How well do first-principles methods describe beta-HfB2O5?

Bulk modulus
- lab: 223 GPa (single crystal, synchrotron single-crystal X-ray diffraction in a diamond anvil cell)
- calculated, revTPSS: 231 GPa
- calculated, AM05: 230 GPa
- calculated, HSE: 240 GPa
- calculated, r²SCAN, Reuss's bound at 300 K: 229 GPa
- calculated, PET-OMAD, Reuss's bound at 300 K, on a structure that the potential relaxed and DFT didn't: 214 GPa
- calculated, r²SCAN: 240 GPa
- calculated, r²SCAN+D4: 245 GPa
- calculated, vdW-DF2: 211 GPa
- calculated, DFT-LDA: 247 GPa
- calculated, GGA-PBE: 218 GPa
- calculated, optB88-vdW: 230 GPa
- calculated, GGA-PBEsol: 232 GPa
- calculated, PBE0: 241 GPa
- calculated, MS2: 241 GPa